DFT results

## Ti15TaO32 [P-4m2]
r2SCAN+U results
Fermi-level DOS projected onto Ti 3d orbitals (per eV per Ti atom): 0.29
Fermi-level DOS projected onto Ta 5d orbitals (per eV per Ta atom): 0.12
Fermi-level DOS projected onto O 2p orbitals (per eV per O atom): 0.008

## rhombohedral Ti8C4O3N [R-3m]
DFT (r2SCAN) results
free-carrier plasma energy without interband screening: 4.74 eV
minimum unscreened ħω_p over polarizations: 3.68 eV
lowest plasmon frequency: 11.79 eV
−ε1/ε2 at 633 nm: 0.46
percentage of solar radiation absorbed by an opaque slab: 42 %
light transmittance τv of a 10 nm layer: 50 %

## tetragonal Zn2Ru4FeGe [P4/mmm], 99Ru Mössbauer spectrum
DFT (r2SCAN) results
chemical isomer shift of Ru relative to ruthenium metal: -0.45 mm/s
Ru Mössbauer quadrupole coupling constant e²qQ: 0.12 mm/s

## α-ThCl4
r2SCAN+rVV10 results
effective mass of electrons in the (001) plane: 19 m0
electron effective mass along c: 14 m0

## SrSn2Bi [P4/mmm]
r2SCAN+rVV10 results
remark: metallic, and in good metals electrons carry most of the heat
B/G ratio: 2.55
vl: 3.05 km/s
transverse speed of sound: 1.55 km/s
Debye sound velocity vD: 1.74 km/s
Debye temperature TD: 168 K
κph,min: 0.36 W/(m·K)

## tetragonal Pt9RhCr2 [P4/mmm]
DFT (r2SCAN) results
shear modulus: 88.2 GPa
E: 236 GPa
Poisson's ratio σ: 0.34
volumetric mass density: 18.2 g/cc
bulk modulus under hydrostatic loading: 244 GPa
AU: 0.19

## monoclinic LiNa2B5P2O14 [P2_1/m]
hybrid DFT (HSE06) results
calculated minimum direct energy gap: 7.26 eV
calculated Eg (with SOC): 7.26 eV

## rhombohedral AlLaBr [R-3m]
r2SCAN+rVV10 results
formation energy from the elements: -1.32 eV atom⁻¹

## rhombohedral PtHo7I12 [R-3]
r2SCAN+rVV10 results
average Ho Bader charge: 1.68 e
average Pt Bader charge: -3.22 e
average I Bader charge: -0.71 e

## LiNb2Po4OCl10 [P1]
r2SCAN+rVV10 results
calculated energy band gap: 0.00 eV

## hexagonal MgTe [P6_3/m]
r2SCAN+rVV10 shifted to the HSE06 gap results
n(0): 2.10
high-frequency dielectric constant: 4.40
n(589 nm): 2.21
long-wavelength refractive-index anisotropy: 0.025
589 nm birefringence: 0.030
Abbe number (νd): 13

## tetragonal MoGd2O6 [I4_1/acd]
hybrid DFT (HSE06) results
calculated energy band gap: 3.74 eV
measured: MoGd2O6 (C2/c): band gap = 3.28 eV (powder, absorption edge from reflection spectrum)

## tetragonal SnBaNa2Te4 [I-42m]
r2SCAN+rVV10 results
B/G ratio: 3.29
vl: 2.68 km/s
transverse speed of sound: 1.25 km/s
Debye sound velocity vD: 1.40 km/s
Debye temperature TD: 130 K
κph,min: 0.28 W/(m·K)

## orthorhombic Nb5Ge [Cmmm]
DFT (r2SCAN) results
second-order elastic constant C11: 237 GPa
second-order elastic constant C12: 147 GPa
second-order elastic constant C13: 144 GPa
second-order elastic constant C22: 251 GPa
second-order elastic constant C23: 143 GPa
second-order elastic constant C33: 239 GPa

## monoclinic Au2Pd2Nb [C2/m]
DFT (r2SCAN) results
shear modulus: 72.5 GPa
E: 194 GPa
Poisson's ratio σ: 0.34
volumetric mass density: 14.4 g/cc
bulk modulus under hydrostatic loading: 196 GPa
AU: 0.70

## tetragonal Ni [I4/mmm]
DFT (r2SCAN) results
net magnetic moment μ: 0.69 μB per atom
measured: Ni (Fm-3m): saturation moment per atom = 0.606 μB (extrapolated to 0 K)